Q: What does r2SCAN+rVV10 give for CsBa6HfRu4O18 (P3m1)?
A: The theoretical band-gap energy is 0.3 eV.

Q: What does hybrid DFT (HSE06) give for SiP (P63/mmc)?
A: The theoretical band-gap energy is 1.6 eV.
Experimentally, SiP (Cmc21) has a band gap of 1.71 eV.

Q: What does r2SCAN+rVV10 give for SrSnF4 (P4/nmm)?
A: The density is 5.10 g cm⁻³, the formation energy ΔEcp relative to the most competing phases is 15 meV/atom and the atomisation energy per atom is 4.85 eV/atom.

Task: estimate the DFT (r2SCAN) result for CoPt (R-3m).
Answer: magnetic moment per atom 1.1 μB per atom
Experimentally, CoPt (tetragonal, P4/mmm) has a saturation moment per atom of 1.18 μB.

Q: What does DFT (r2SCAN) give for TlLaSe2 (R-3m)?
A: The density is 6.42 g cm⁻³, the formation energy ΔEcp relative to the most competing phases is -29 meV/atom and the atomisation energy per atom is 4.43 eV/atom.

Task: estimate the a learned potential, on slabs that it relaxed and DFT didn't result for MgCu2-type YPt2.
Answer: mean surface energy γ of the equilibrium morphology (slabs relaxed by ML force field, not by DFT) 2.06 J/m^2, percentage area of the dominant form in the equilibrium habit, from slabs optimised with a machine-learned interatomic potential and not DFT 29 %, equilibrium crystal shape (ECS) flatness (slabs relaxed by ML potential, not DFT) 1, Wulff shape elongation (MLIP-relaxed slabs, no DFT relaxation) 1 and Wulff particle sphericity Ψ (surface slabs relaxed by a machine-learning force field, not DFT) 0.99

Q: What does DFT (r2SCAN) give for BiAsO4 (P21/c)?
A: The modulus of elasticity in shear is 42 GPa and the Young modulus is 108 GPa.

Q: What does DFT (r2SCAN) give for BaNb3O6 (Immm)?
A: The incompressibility is 150 GPa.

Task: estimate the DFT (r2SCAN) result for the AcNi2As2(100) surface (P21/m) (NM calculation).
Answer: surface energy 0.9 J/m^2

Task: estimate the HSE06, as a correction to r2SCAN+rVV10 result for the (011) surface of weberite-type La3TaO7 (Cmcm) (against: InP).
Answer: HSE06 ionisation potential (IP) 6.62 eV and electron affinity (EA) from the HSE06 hybrid functional 1.41 eV

Q: What does DFT (r2SCAN) give for SiO2 (R-3m) (element: O)?
A: The average screening contribution to the O 1s shift is 3.59 eV.

Task: estimate the the study of a defect (r2SCAN+rVV10, against HSE06's band edges) result for a H interstitial in AlNbTe2I5 (C2/m).
Answer: mid-gap defect formation energy in the most favourable chemical-potential limit 0.72 eV

Task: estimate the HSE06 with spin-orbit coupling where it matters, at 300 K result for Ba4Zr3TiO12 (P4/mmm).
Answer: conduction-band DOS effective mass from HSE06 1.18 m_0

Task: estimate the DFT (r2SCAN) result for MgHf5TiTaN10 (Cm).
Answer: magnetic moment per atom 0.0 μB per atom

Q: What does DFT (r2SCAN) give for TiRh2Zn (Fm-3m)?
A: The incompressibility is 214 GPa.

Q: What does DFT (r2SCAN) give for the HgGa2O4(310) surface (C2/m)?
A: The surface energy is 0.8 J/m^2.

Task: estimate the DFT (r2SCAN) result for the (010) surface of Ti3CuO (Cmcm).
Answer: surface energy 2.0 J/m^2

Q: What does hybrid DFT (HSE06) give for Tl3GaTe4 (I-42m)?
A: The theoretical band-gap energy is 0.3 eV.

Q: What does DFT (r2SCAN) give for Ba3LaBC25F5 (P3)?
A: The modulus of elasticity in shear is 66 GPa and the Young modulus is 167 GPa.

Task: estimate the DFT (r2SCAN) result for NiPt (R-3m).
Answer: volume per atom 13 Å^3/atom

Q: What does DFT (r2SCAN) give for Mg45Cd3N32 (R3)?
A: The maximum eigenvalue of the hole effective-mass tensor is 12.21 m_0, the vertical energy spacing from the valence band edge to the next band below is 0.10 eV, the minimum splitting between the top two valence bands near the VBM is 0.00 eV and the energy separation between the VBM and the opposite-spin valence band edge is 0.00 eV.

Q: What does DFT (r2SCAN) give for an O interstitial in Nb5Sb4 (I4/m)?
A: The binding energy of a single interstitial O atom is 2.74 eV, the change in cell volume induced by one extra oxygen atom is 7.8 Å³ and the change in the cell's net magnetic moment due to a single oxygen interstitial is 0.00 μB.

Q: What does DFT (r2SCAN) give for the ilmenite-type NiMnO3(0001) surface?
A: The surface energy is 1.0 J/m^2.

Task: estimate the DFT (r2SCAN) result for Hf2TiO6 (P21/c).
Answer: volume per atom 11 Å^3/atom